Simulation summary

1. MgGeN₂ (magnesium germanium nitride) (#166): AFQMC cohesive energy per atom 3.772 eV per atom
2. YHf₂B₆ (#191): PBEsol lowest Γ-point phonon frequency excluding acoustic modes (imaginary reported as negative) 161.1 cm-1, basal-plane ρ_e-ph at room temperature 6.470 micro-ohm cm, phonon-limited resistivity along the c axis at room temperature 7.977 micro-ohm cm, λ 0.208, electron MFP at room temperature 22.30 nm
3. Na₂HgSiS₄ (#121), -4.5% uniaxial strain along [110], other dimensions held: HISS (remark: without LO-TO splitting) highest phonon wavenumber at q = 0 (without LO–TO splitting) 579 cm-1
4. Li₂GeF₆ (lithium hexafluorogermanate) (#162): RPA@r2SCAN formation energy -2.90 eV per atom
5. SrCaMo₂O₈ (#82): r2SCAN electron effective mass 2.75 m_0
6. Ga₄S₄TeSe (#44): HSE06 calculated lowest direct band-gap energy E_dir 3.126 eV, hole eff. mass (directional harmonic avg.) 2.096 m_0
7. IrNiSi₄ (#166): PBEsol+DMFT max. long-lived d moment (PM state) 0.008 Bohr magnetons, largest instantaneous d-shell magnetic moment 0.980 Bohr magnetons, mass enhancement factor 1.022
8. ordered Sc₀.₅Al₀.₅N (#115), at 4 GPa: r2SCAN lowest Γ-point phonon frequency excluding acoustic modes (imaginary reported as negative) 279.9 cm-1, orientation-averaged phonon thermal conductivity at room temperature 96.16 W m⁻¹ K⁻¹, lattice thermal conductivity perpendicular to the c axis at room temperature 112.8 W m⁻¹ K⁻¹, c-axis κ_lat at room temperature 62.77 W m⁻¹ K⁻¹, orientation-averaged phonon thermal conductivity at room temperature for isotopically pure material 96.24 W m⁻¹ K⁻¹
9. wurtzite CdS (P63mc), +1% uniaxial strain along [1-100]: Stillinger-Weber (force field) volume 25.0 Å3/atom; vs experimental value: unstrained CdS (P63mc): volume 25.12 Å³/atom (diffraction)
10. HfPdCoSi₂ (#119): r2SCAN DOS near E_F (about ±0.2 eV) 0.574 states/eV per atom, Drude plasma energy ħω_p averaged over directions 4.534 eV, basal-plane Drude plasma energy ħω_p 3.348 eV, c-axis Drude plasma frequency 6.265 eV, bulk resistivity × MFP, directional mean 13.13 10⁻¹⁶ Ω m², basal-plane ρλ 21.23 10⁻¹⁶ Ω m²
11. SrCoSi₆ (#123): r2SCAN+rVV10 DOS near E_F (about ±0.2 eV) 0.247 states/eV per atom
12. In₄Al₃As₂Sb₅ (#160), +2% uniaxial strain along [0001]: r2SCAN total energy per atom referenced to zero strain 3.412 meV/atom, uniaxial stress (tension positive) 1.778 GPa
13. In₄AlGaP₂Sb₄ (#1): PET-OMat-S (machine-learned potential) compression modulus 47 GPa
14. Sc₂HfRh₂ (#164): MACE-MPA-0 (machine-learned potential) lowest Γ-point phonon frequency excluding acoustic modes (imaginary reported as negative) 109.2 cm-1
15. TaAuAg (#129): r2SCAN ρ × λ parallel to the c axis 29.27 10⁻¹⁶ Ω m²
16. BaPt₃ (#166): PBEsol volume 24.0 Å3/atom